Computed values

Crystal & Symmetry & System & experiment & Theory & Remark & Result \\
\hline
Sb$_2$AsS$_2$ & #12 & isolated sheet, 1 layer & - & r²SCAN+D3(BJ)+SOC & - & E$_{vac}$ − E$_{CBM}$ 3.45 eV \\
Ru$_6$ScP$_4$ & #187 & neutral interstitial H atom, 33-atom cell, from the pure elements & - & MACE-MPA-0 (machine-learned potential) & - & defect formation energy 0.48 eV \\
magnesium heptaboride (MgB$_7$) & #74 & Ge dopant on a B site (site 5 of 5), 1 in 56 & - & GGA-PBEsol & doubtful: it relaxed to a cell whose proportions differ from the given one's by over 8% & substitution energy 3.67 eV \\
SnPb$_4$Te$_5$ & #139 & (001) surface plane, 16.0 Å film & - & GGA-PBEsol & - & ionization potential (IP) 4.34 eV \\
ordered AlAs$_{0.75}$P$_{0.25}$ & #221 & - & - & SevenNet-0 (machine-learned potential) & - & Hill-averaged shear modulus G$_H$ 39.55 GPa; E$_{Hill}$ 102.5 GPa; highest Γ-point phonon frequency of the simulation cell 234.4 cm-1; excess enthalpy over a mechanical mixture of Fm$\bar{3}$m AlAs and Fm$\bar{3}$m AlP 29.55 meV per atom; Voigt-Reuss-Hill Poisson ratio ν$_{VRH}$ 0.295; longitudinal sound speed in the polycrystalline material 5.709 km/s \\
PdAgZn2 & Fm-3m & (110) surface, 6.5 Å film & - & rev-vdW-DF2 & - & work function Φ 4.82 eV \\
alpha-triniobium octabromide & - & isolated sheet, 2 layers & - & r²SCAN+D3(BJ) & - & mean density of states in a window of roughly ±0.2 eV centred on E$_F$ 0.491 states/eV per atom \\
NiNbHfGe$_2$ & #12 & Cu dopant on a Ni site, 1 in 6 & - & r²SCAN & - & cell length a 9.698 Å; cell length b 3.884 Å; c-axis length 9.486 Å; ⟨d$_{NN}$⟩ (dopant site, 4-fold coordination) 2.386 Å; relative variation of the volume per atom 0.354 % \\
ordered In$_{0.5}$Ga$_{0.5}$Sb & #26 & (110) surface plane, 15.4 Å film & bulk In0.5Ga0.5Sb (alloy, F-43m): band gap = 0.34 eV & GGA-PBEsol & - & computed VBM–CBM gap 0.46 eV \\
Mo$_3$W$_4$Ta$_4$ & #12 & - & - & r²SCAN+rVV10 & - & average volume per atom 16.3 Å3/atom \\
V$_3$AsN & #63 & (110) surface plane, 8.8 Å film & - & HSEsol & - & mean density of states in a window of roughly ±0.2 eV centred on E$_F$ 0.420 states/eV per atom \\
magnesium germanium nitride (MgGeN$_2$) & #122 & (110) surface plane, 6.6 Å film & MgGeN2 (Pna21): band gap = 4.28 eV (film, optical transmittance) & HSE & - & computed VBM–CBM gap 2.98 eV \\
ordered CaPb$_2$Te$_{0.5}$Se$_{1.5}$S & #25 & - & - & GGA-PBEsol & - & average volume per atom 27.6 Å3/atom \\
UBi & Fm-3m & - & - & PBEsol+SOC & - & computed VBM–CBM gap 0.00 eV \\
Mn$_8$Ni$_7$Hf & #65 & middle pair & - & PBEsol+DMFT & - & maximum long-time d-shell magnetic moment in the paramagnetic phase 3.608 μB; maximum instantaneous local moment of a d shell 3.746 μB \\
filled Re3B-type V$_3$PN & - & (110) surface plane, 5.9 Å film & - & r²SCAN & - & mean density of states in a window of roughly ±0.2 eV centred on E$_F$ 0.763 states/eV per atom \\
Ga$_2$IrLa$_5$ & #55 & - & - & r²SCAN & - & cell length a 8.122 Å; cell length b 12.29 Å; c-axis length 4.782 Å; mass per unit volume 7.143 g/cm³; avg. NN distance r$_{NN}$ 2.982 Å; minimum atomic pair distance r$_{min}$ 2.762 Å \\
TaMg$_2$N$_3$ & #12 & Mo dopant on a Ta site, 1 in 6 & - & TM & doubtful: it includes the strain energy of another functional's geometry & substitution energy 2.85 eV \\
Pd3Ag8 & C2/m & (100) surface, 8.6 Å film & - & WC & - & mean density of states in a window of roughly ±0.2 eV centred on E$_F$ 0.265 states/eV per atom \\
Ni$_2$HfCa & #123 & Cd dopant on a Ca site, 25% Cd & - & r²SCAN & - & mean density of states in a window of roughly ±0.4 eV centred on E$_F$ 0.582 states/eV per atom \\
Bi$_6$LaCa & #123 & In dopant on a Bi site (next to 8 Bi and 4 Ca), 1 in 24 & - & HSE12 & - & mean density of states in a window of roughly ±0.4 eV centred on E$_F$ 0.459 states/eV per atom \\
CaLi$_2$Br$_4$ & #12 & - & - & HSE & - & average volume per atom 29.5 Å3/atom \\
monoclinic sodium hexafluoroscandate & - & (001) surface plane, 4.1 Å film & - & HSE & - & computed minimum direct energy gap 7.694 eV \\
Pb$_2$FeAcO$_6$ & #146 & Bi dopant on a Pb site (site 2 of 2), 1 in 6 & - & GGA-PBEsol & - & total magnetization of the cell 14 μB; highest spin magnetic moment among all atomic sites 3.797 μB \\
scheelite-type SrMoO4 & I41/a & V substituting for Sr, 1 in 8 & - & HSE & - & cell length a 5.407 Å; c-axis length 11.93 Å; ⟨d$_{NN}$⟩ (dopant site, 8-fold coordination) 2.566 Å; relative variation of the volume per atom -1.607 % \\
WMnAl$_2$O$_8$ & #65 & (100) surface plane, 9.3 Å film & - & r²SCAN & - & avg. NN distance r$_{NN}$ 1.856 Å; distance between the top and bottom atomic planes of the slab 8.740 Å; minimum atomic pair distance r$_{min}$ 1.793 Å \\
Al$_3$SrSi & #107 & Zn dopant on a Si site, 1 in 5 & - & PET-MAD-S 1.6 (machine-learned potential) & - & substitution energy -0.34 eV \\
Ga$_{13}$Cu$_{10}$Sc$_2$Si & #8 & - & - & HSE & - & mean density of states in a window of roughly ±0.4 eV centred on E$_F$ 0.209 states/eV per atom \\
barium dicarbide (BaC$_2$) & #15 & (010) surface plane, 4.7 Å film & - & optB88-vdW & - & ionization potential (IP) 4.49 eV \\
cerium disilicide (CeSi$_2$) & #141 & Ge dopant on a Si site, 1 in 20 & - & PET-OMat-S (machine-learned potential) & - & substitution energy 0.23 eV \\
Cd$_2$OSe & #36 & (100) surface plane, 9.3 Å film & - & r²SCAN & - & ionization potential (IP) 5.70 eV \\
Ni$_5$PtPdCo$_2$ & #8 & - & - & PBEsol+DMFT & - & computed VBM–CBM gap 0.00 eV \\